{"formula": "MnMo2S2Se4", "sg": "P3m1", "xc": "HSE", "remark": "not the ground state", "computed band gap [eV]": 0.00}
{"formula": "MgCaRb2F6", "sg": "Fm-3m", "case": "at 4.5 GPa", "xc": "LDA", "lowest zone-center optical phonon frequency (negative if imaginary) [cm⁻¹]": 72.89}
{"formula": "Sn2Mg2P3As", "sg": "C2", "case": "+2.25% biaxial strain in the (001) plane", "xc": "PBEsol+D3(BJ)", "volume [Å³ per atom]": 25.3}
{"formula": "CuPdPtCr", "sg": "F222", "xc": "HSE", "density of states within about 0.4 eV of the Fermi energy [states/eV per atom]": 0.438, "spin polarisation near the Fermi level [%]": 46.60, "largest single-site spin moment (m_max) [μ_B]": 3.430}
{"formula": "Ar", "sg": "Pm-3n", "xc": "rVV10", "volume [Å³ per atom]": 36.4}
{"formula": "Ag3Si", "sg": "Cmmm", "xc": "MACE-MPA-0 (machine-learned potential)", "E_f [eV atom⁻¹]": 0.18}
{"formula": "ZrYB4", "sg": "P6/mmm", "case": "2 + 2 superlattice", "xc": "r²SCAN", "phonon-limited basal-plane resistivity at 300 K [μΩ·cm]": 12.66, "ρph(300 K) along c [μΩ·cm]": 27.77, "λe-ph": 0.329, "mean free path of electrons at 300 K [nm]": 13.67}
{"formula": "Zr3HfN", "sg": "Pm-3m", "xc": "sX-LDA", "computed band gap [eV]": 0.00}
{"formula": "In3NiLa", "sg": "I-4m2", "xc": "HSE", "volume [Å³ per atom]": 23.8}
{"formula": "RuPSe", "sg": "P21/c", "xc": "vdW-DF3-opt1", "remark": "doubtful: it includes the strain energy of another functional's geometry", "E_f [eV atom⁻¹]": -0.50}
{"formula": "Al4Ga3P6As", "sg": "R3m", "case": "on the lattice of Ga3Al4P6Sb", "xc": "HSEsol+SOC", "computed direct gap Eg,dir [eV]": 2.071}
{"formula": "Ca6SeTeS4", "sg": "C2", "xc": "HSE", "ρ [g cm⁻³]": 3.163, "avg. NN distance rNN [Å]": 2.847, "a [Å]": 7.185, "lattice parameter b [Å]": 12.44, "c lattice constant [Å]": 7.163, "β angle of the conventional unit cell [°]": 109.4}
{"formula": "hawleyite (CdS)", "case": "+1% uniaxial strain along [110]", "xc": "GGA-PBEsol", "E_strained − E_unstrained [meV per atom]": 0.377, "uniaxial normal stress (compression negative) [GPa]": 0.495}
{"formula": "NiPtCuW", "sg": "I-4m2", "xc": "HSE", "volume [Å³ per atom]": 13.1}
{"formula": "ZnPdCaGe", "sg": "R3m", "xc": "r2SCAN+D3(BJ)-ATM", "density of states within about 0.2 eV of the Fermi energy [states/eV per atom]": 0.431, "average band velocity magnitude at EF [10⁵ m/s]": 5.936, "Drude plasma energy ħω_p averaged over directions [eV]": 4.818, "intraband plasma frequency ωp (E ∥ ab) [eV]": 5.191, "ωp ∥ c [eV]": 3.968, "⟨ρλ⟩ (orientational average) [10⁻¹⁶ Ω m²]": 14.57}
{"formula": "Hf2BTe", "sg": "R-3m", "xc": "HSE12s", "computed band gap [eV]": 0.00}
{"formula": "Lu2S2Te", "sg": "Immm", "xc": "revTPSS", "remark": "doubtful: it includes the strain energy of another functional's geometry", "E_f [eV atom⁻¹]": -1.96}
{"formula": "ZnPtSr2N", "sg": "P4/mmm", "xc": "WC", "density of states within about 0.4 eV of the Fermi energy [states/eV per atom]": 0.589, "frequency of the highest optical mode at Γ in the computed cell [cm⁻¹]": 911.2}
{"formula": "Sc2Y", "sg": "I4/mmm", "xc": "GGA-PBEsol", "bulk elastic modulus [GPa]": 49}
{"formula": "Mg3Hf2TiIr3Ga3", "sg": "Imm2", "case": "+1.2% biaxial strain in the (001) plane", "xc": "MS2", "computed direct gap Eg,dir [eV]": 1.090}
{"formula": "B2 ZrCo", "sg": "Pm-3m", "measured": "volume = 16.29 Å³/atom (diffraction)", "xc": "HSEsol", "remark": "not the ground state", "volume [Å³ per atom]": 16.5}
{"formula": "Mo2Ru4AgAl", "sg": "R-3m", "case": "-2.4% uniaxial strain along [0001]", "xc": "PET-OMat-S (machine-learned potential)", "remark": "without LO-TO splitting", "maximum zone-center phonon frequency (no LO-TO splitting) [cm⁻¹]": 379}
{"formula": "ScSb", "sg": "P63/mmc", "measured": "ScSb (Fm-3m): volume = 24.87 Å³/atom (diffraction)", "xc": "GGA-PBEsol", "volume [Å³ per atom]": 25.0}
{"formula": "LiNaTe", "sg": "P4/nmm", "xc": "mBEEF", "E_f [eV atom⁻¹]": -1.14}